Simulation summary

AuBe intermetallic in P2_13 was studied in PET-OMat-S (machine-learned potential), where its formation energy equals -0.19 eV/atom. Within DFT (PBE), the strontium calcium zirconium oxide Sr2CaZr2O7 in I4mm is found to have a volume of 15.0 Å³/atom. ordered W0.5Mo0.5Se2 in P-6m2 was studied in GFN1-xTB (tight binding), where its volume equals 19.3 Å³/atom. Within PBE+U, NiBiAsO5 in P-1 is found to have a largest spin moment on one atom of 1.800 μB. ordered Ge0.2Si0.8C in P3m1 was studied in DFT (PBEsol), where its mean electron effective mass equals 0.34 m_e. Within DFT (PBE), ordered Hf0.5Zr0.5Si0.5Ge0.5O4 in I-4m2 (under biaxial strain of +3.6% in the (001) plane) is found to have a strain normal to the (001) plane of -2.004 %. the tungsten niobium oxide WNbO4 in P2_1/c was studied in MACE-MPA-0 (machine-learned potential) (remark: doubtful: it relaxed to a cell whose proportions differ from the given one's by over 8%; without LO-TO splitting), where its highest zone-center phonon frequency equals 556 cm-1. MgCdZn2Te4 in P-4m2 was studied in PBE+D3, where its formation energy equals -0.42 eV/atom. CSi3 in P3m1 (-0.5% biaxial strain in the (0001) plane) was studied in DFT (PBEsol), where its density of states within about 0.2 eV of the Fermi level equals 0.204 states/eV per atom, its energy relative to the unstrained cell equals 0.691 meV/atom and its mean in-plane stress, positive in tension equals -0.827 GPa. Within revTPSS, rock-salt ScN in Fm-3m (under biaxial strain of +2% in the (001) plane) (remark: without LO-TO splitting) is found to have a highest zone-center phonon frequency of 361 cm-1. In the lab, ScN (Fm-3m) shows a highest zone-centre phonon of 340.7 cm⁻¹ (film, spectroscopic ellipsometry). Sn3PtS7Se in R3m was studied in DFT (PBEsol), where its elastic Debye temperature equals 268.5 K. GeSnO3 in Amm2 was studied in PBEsol0, where its calculated band gap equals 2.52 eV. GaAl3Sb2As2 in R3m was studied in DFT (PBEsol), where its bulk modulus equals 59 GPa. Within PBE+D3(BJ), WTiS2Te2 in P-6m2 is found to have a net magnetic moment of 0.04 μB/atom. the manganese vanadium chromium carbide MnV2Cr3C8 in Pmm2 was studied in DFT (PBE), where its volume equals 9.5 Å³/atom. Within DFT (PBE), MgGeN2 in R-3m ([0001] axis strained uniaxially by +0.8%) (remark: without LO-TO splitting) is found to have a highest zone-center phonon frequency of 646 cm-1. Within PET-MAD-S 1.6 (machine-learned potential), the titanium niobium nitride Ti6NbN7 in R-3m (under uniaxial strain of -2.25% in the [0001] direction, other dimensions fixed) is found to have an energy relative to the unstrained cell of 6.265 meV/atom and a uniaxial stress, positive in tension of -9.388 GPa. Within DFT (PBEsol), ordered Sc0.75In0.25N in C2/m (+2% biaxial strain parallel to (001), zero out-of-plane strain) is found to have an energy relative to the unstrained cell of 13.21 meV/atom and a mean in-plane stress, positive in tension of 8.854 GPa. MnFe2CoNi8 intermetallic in Pmm2 ([010] axis strained uniaxially by +2.4%) was studied in DFT (PBE), where its density of states within about 0.4 eV of the Fermi level equals 0.846 states/eV per atom, its spin polarisation near the Fermi level equals -37.87 %, its largest spin moment on one atom equals 3.300 μB, its energy relative to the unstrained cell equals 3.497 meV/atom and its uniaxial stress, positive in tension equals 4.280 GPa. the magnesium tin zinc oxide MgSnZnO3 in P3m1 was studied in DFT (PBEsol) (remark: doubtful), where its lattice constant c equals 17.07 Å. Cd2Bi intermetallic in P6/mmm (lattice fixed to that of In2Bi) was studied in DFT (PBE) (remark: doubtful), where its density of states within about 0.2 eV of the Fermi level equals 0.582 states/eV per atom. A sheet of MoSnSe4 was studied in DFT-LDA, where its work function equals 5.30 eV. GeS2O6 in P2_1/c was studied in MACE-MPA-0 (machine-learned potential), where its lowest optical phonon at the zone centre (negative if imaginary) equals 81.45 cm⁻¹. Within r2SCAN+rVV10, ordered Al0.75In0.25P in Amm2 is found to have a calculated band gap of 1.68 eV. Pt4Pd intermetallic in R-3m was studied in EAM (force field), where its lowest optical phonon at the zone centre (negative if imaginary) equals 43.09 cm⁻¹. Within SevenNet-l3i5 (machine-learned potential), TiMoSe2Te2 in P3m1 (remark: doubtful: it includes the strain energy of another functional's geometry) is found to have a formation energy of -0.65 eV/atom. Within DFT-LDA, GeSi2C2 in R3m is found to have a volume of 12.3 Å³/atom. Within DFT-LDA, hexagonal ZnSe is found to have a shear modulus (Hill average) of 24.90 GPa, a Young's modulus (Hill average) of 66.71 GPa, an elastic constant C11 of 104.4 GPa, an elastic constant C12 of 56.53 GPa and an elastic constant C13 of 44.26 GPa. When ZnSe (F-43m) is measured, the shear modulus is 29 GPa (polycrystal, 298 K) and the Young's modulus is 75.4 GPa (polycrystal, ultrasonic pulse-echo overlap). In5AlPSb5 in Cm ([100] axis strained uniaxially by +2%) was studied in DFT-LDA, where its lattice constant a equals 19.76 Å, its lattice constant b equals 4.427 Å, its lattice constant c equals 8.865 Å, its density equals 5.462 g/cm³, its mean distance to the nearest neighbour equals 2.672 Å and its shortest distance from P to its first shell of neighbours equals 2.561 Å. TaNb in Cmmm was studied in SevenNet-l3i5 (machine-learned potential) (remark: without LO-TO splitting), where its highest zone-center phonon frequency equals 185 cm-1. Within mBJ, the strontium hafnium titanium oxide Sr3HfTi2O9 in Cmmm (under biaxial strain of +2% in the (001) plane) is found to have a calculated band gap of 3.14 eV. the zirconium manganese silicide Zr3Mn8Si in P3m1 ([0001] axis strained uniaxially by +1.2%) was studied in CHGNet 0.3.0 (machine-learned potential), where its energy relative to the unstrained cell equals 0.747 meV/atom and its uniaxial stress, positive in tension equals 1.397 GPa.